DFT results

Calculations on a gallium dopant on a cadmium site (Ga_Cd) (site 1 of 5) in monoclinic Cd5SSe4 in Cm (1/15 substitution) with HSE06 yield a calculated width of the largest electronic gap close to EF of 1.383 eV and a calculated E_LUMO − E_HOMO of 0.000 eV.
With DD-r²SCANH, we obtain for scheelite zirconium germanate a calculated width of the largest electronic gap close to EF of 6.674 eV and a calculated E_LUMO − E_HOMO of 6.674 eV.
With r²SCAN+D3(BJ)-ATM, we obtain for an antimony dopant on a sulfur site (Sb_S) (site 6 of 6) in triclinic Hg3Cd4S6Se in P1 (1/12 substitution) a calculated width of the largest electronic gap close to EF of 0.236 eV and a calculated E_LUMO − E_HOMO of 0.000 eV.
Calculations on a neutral tellurium-site vacancy (V_Te) (site 4 of 6) in monoclinic HgCd5Mg2Te8 in Cm (cell size N_atoms = 32) with M06-SX yield a calculated width of the largest electronic gap close to EF of 1.429 eV and a calculated E_LUMO − E_HOMO of 1.429 eV.
Calculations on a neutral gallium-site vacancy (V_Ga) (next to 1 Ga, 2 S and 1 Se) in monoclinic Ga2In2SSe3 in Pm (cell size N_atoms = 32) with r²SCAN+D3(BJ) (remark: doubtful: the moment doesn't fit the electron count, so bands are partly filled on this k-mesh) yield a calculated width of the largest electronic gap close to EF of 0.770 eV and a calculated E_LUMO − E_HOMO of 0.000 eV.
Calculations on a magnesium dopant on a gallium site (Mg_Ga) (site 1 of 2) in ε-gallium selenide (1/16 substitution) with CAM-B3LYP yield a calculated width of the largest electronic gap close to EF of 1.940 eV and a calculated E_LUMO − E_HOMO of 0.000 eV. As measured, undoped GaSe (P-6m2) has a band gap of 2.0 eV (300 K).
With HSE06, we obtain for a neutral Se vacancy (next to 3 W) in W3MoSe6Te2 in Imm2 (24-atom cell) a calculated width of the largest electronic gap close to EF of 0.892 eV and a calculated E_LUMO − E_HOMO of 0.892 eV.
With HSE06, we obtain for a neutral Ga vacancy (next to 2 N and 2 P) in Ga3N2P in I-4m2 (30-atom cell) a calculated width of the largest electronic gap close to EF of 0.784 eV and a calculated E_LUMO − E_HOMO of 0.000 eV.
Calculations on Si substituting for Sb (site 5 of 6) in InGaSb2 in Pm (1 in 12) with HSE06 yield a calculated width of the largest electronic gap close to EF of 0.272 eV and a calculated E_LUMO − E_HOMO of 0.000 eV. As measured, undoped Ga0.5In0.5Sb (alloy, F-43m) has a band gap of 0.34 eV.
Calculations on neutral antisite indium on the gallium sublattice (In_Ga) (site 1 of 2) in orthorhombic Ga3InSb4 in Pmm2 (cell size N_atoms = 32) with HISS yield a calculated width of the largest electronic gap close to EF of 0.826 eV and a calculated E_LUMO − E_HOMO of 0.826 eV. As measured, undoped Ga0.75In0.25Sb (alloy, F-43m) has a band gap of 0.5 eV (polycrystal, 300 K, electrical and optical).
Calculations on neutral antisite zinc on the cadmium sublattice (Zn_Cd) (site 3 of 3) in monoclinic ZnCd3SSe3 in Pm (cell size N_atoms = 32) with r²SCAN+D3(BJ) yield a calculated width of the largest electronic gap close to EF of 1.151 eV and a calculated E_LUMO − E_HOMO of 1.151 eV.
Calculations on a neutral nitrogen-site vacancy (V_N) (site 4 of 4) in rhombohedral GaScY6N8 in R-3m (cell size N_atoms = 48) with r2SCAN yield a calculated width of the largest electronic gap close to EF of 0.706 eV and a calculated E_LUMO − E_HOMO of 0.000 eV.
With PBEsol, we obtain for Ti substituting for V in MgVO3 in Cmcm (1 in 6) a calculated width of the largest electronic gap close to EF of 2.440 eV and a calculated E_LUMO − E_HOMO of 0.784 eV.
Calculations on a mercury dopant on an indium site (Hg_In) in monoclinic InSeS in P21/c (1/8 substitution) with AM05 yield a calculated width of the largest electronic gap close to EF of 0.955 eV and a calculated E_LUMO − E_HOMO of 0.000 eV.
Calculations on cubic magnesium nitride with HSE06 yield a calculated width of the largest electronic gap close to EF of 2.780 eV and a calculated E_LUMO − E_HOMO of 2.780 eV. Measurements on it find a band gap of 2.8 eV (anti-bixbyite).
Calculations on a tellurium dopant on a selenium site (Te_Se) in wurtzite magnesium selenide (1/18 substitution) with PBEsol yield a calculated width of the largest electronic gap close to EF of 2.422 eV and a calculated E_LUMO − E_HOMO of 2.422 eV. Experimentally, undoped MgSe (zinc blende, F-43m) has a band gap of 4.05 eV (300 K).